When ordered Ge0.5Si0.5O2 (space group Cmmm) (+3.38% shear deformation between [001] and [100]) is calculated with HSE06, the calculated smallest direct gap is 5.114 eV.
When rock-salt lead telluride (space group Fm-3m) is calculated with HSE06, the calculated smallest direct gap is 1.204 eV. Experimentally, PbTe (Fm-3m) has a smallest direct gap of 0.32 eV (rocksalt, 300 K).
When ScGe2SbTe5 (space group P3m1) (+1% biaxial strain parallel to (0001)) is calculated with LDA, the calculated smallest direct gap is 0.401 eV.
We ran AM05 on PbSrHf2O6 (space group P4/mmm) and found that its calculated smallest direct gap is 3.580 eV.
We ran GW (G0W0 from PBEsol) on alpha-aluminum fluoride and found that its calculated smallest direct gap is 12.57 eV. In experiments on it, the band gap is 11.0 eV (approximate value).
When a nanosheet of tungsten ditelluride (WTe2) (under an in-plane biaxial strain of +2%) is calculated with r²SCAN, the calculated smallest direct gap is 0.934 eV.
We ran LDA on a nanosheet of gallium telluride (GaTe) (under an in-plane biaxial strain of -1%) and found that its calculated smallest direct gap is 1.534 eV.
We ran HSE06@PBE on magnesium metasilicate (MgSiO3) (space group R3c) and found that its calculated smallest direct gap is 7.071 eV. When MgSiO3 (enstatite, Pbca) is measured, the band gap is 8.8 eV (300 K, normal-incidence specular reflectance).
When B2NAs (space group Cmm2) is calculated with HSE06@PBE, the calculated smallest direct gap is 1.263 eV.
When Ba2BiTaO6 (space group I4/m) (uniaxial strain ∥ [001]: +2.4%) is calculated with r²SCAN, the calculated smallest direct gap is 3.059 eV. As measured, Ba2BiTaO6 (R-3) has a band gap of 3.2 eV (film, 40 nm, optical absorption).
When LaLiO2 (space group P3m1) is calculated with PBE, the calculated smallest direct gap is 2.141 eV.
We ran HSE06@PBE on beta-B2HfO5 and found that its calculated smallest direct gap is 6.599 eV.
We ran AM05 on cubic K3ScF6 and found that its calculated smallest direct gap is 6.509 eV.
We ran HSE06 on GeSe (space group Pnma) (on the lattice of GeS) (remark: doubtful: the step to a band edge, which was taken from another method's bands, may not hold here) and found that its calculated smallest direct gap is 0.776 eV. When unstrained GeSe (Pnma) is measured, the smallest direct gap is 1.15 eV (single crystal, room-temperature absorption).
When tetragonal lithium indium oxide (+3% biaxial strain parallel to (001)) is calculated with r²SCAN+rVV10, the calculated smallest direct gap is 2.994 eV.
When Ru4GeSi3 (space group R3) (-2.4% uniaxial strain along [0001]) is calculated with HSE06@PBE (remark: doubtful: the step to a band edge, which was taken from another method's bands, may not hold here), the calculated smallest direct gap is 0.395 eV.